Formula; Space group; experiment; Theory; Remark; Result
half-Heusler TaIrSn; -; -; DFT-PBE; -; formation energy per atom -0.51 eV per atom
K2LiCrCl6; P-3m1; -; r²SCAN+U; -; atomic volume 24.7 Å^3/atom
tetragonal Cs₂KSbF₆; P4/nmm; -; DFT-HSE06; -; calculated smallest direct band-gap energy E_g,dir 5.88 eV
trigonal Eu₂Mn₂S₃I₂; P3̄m1; -; DFT-PBE; -; "maximum on-site magnetic moment 6.65 μB; volume magnetization μ_0M 0.19 T; modulus of the electron spin polarization P(E_F) 100 %; ferromagnetic stabilization energy relative to the lowest competing magnetic order -45.6 meV per magnetic atom"
orthorhombic AgFe₂OF₅; Amm2; -; r²SCAN+U; -; magnetic moment 0.00 μB/atom
CsCoCrCl6; F-43m; -; r²SCAN+U; -; atomic volume 25.8 Å^3/atom
α-chromium oxyhydroxide; R3m; volume = 8.67 Å³/atom (diffraction); PBE+U; -; atomic volume 9.0 Å^3/atom
orthorhombic CsNiClF₂; Ama2; -; r²SCAN+U+rVV10; the magnetic order is undecided; magnetic moment 0.40 μB/atom